Calculated properties

At the r2SCAN meta-GGA level, CuNaS$_{3}$Zr (#63) shows a V/N of 20 Å3/atom. At the r2SCAN meta-GGA level, NaLa(SO4)2 (P-1) shows a V/N of 13 Å3/atom. Experiment gives NaLa(SO4)2 (P-1) a volume of 12.27 Å³/atom (diffraction). At the r2SCAN meta-GGA level, N$_{2}$PtSr$_{2}$ (#139) shows a V/N of 19 Å3/atom. According to r2SCAN meta-GGA, AsTa (#109) has a V/N of 17 Å3/atom. According to r2SCAN meta-GGA, Mo$_{2}$O$_{7}$Zn (#4) has a V/N of 18 Å3/atom. At the r²SCAN+U level, MnNbO$_{6}$Sr$_{2}$ (#12) shows a V/N of 13 Å3/atom. At the r2SCAN meta-GGA level, Mo$_{2}$O$_{8}$ScTl (#164) shows a V/N of 18 Å3/atom. According to r²SCAN+U, Ti2VO4 (Fdd2) has a V/N of 11 Å3/atom. At the r2SCAN meta-GGA level, rock-salt NNd shows a V/N of 17 Å3/atom. Measurements on it find a volume of 17.08 Å³/atom (diffraction). According to r²SCAN+U, vanadomalayaite (CaO$_{5}$SiV) has a V/N of 11 Å3/atom. At the r²SCAN+rVV10 level, Cs$_{2}$Hg$_{3}$S$_{8}$Sn$_{2}$ (#2) shows a V/N of 29 Å3/atom. At the r²SCAN+U level, MnO$_{4}$V$_{2}$ (#88) shows a V/N of 11 Å3/atom. In experiments on MnO4V2 (Fd-3m), the volume is 11.04 Å³/atom (diffraction).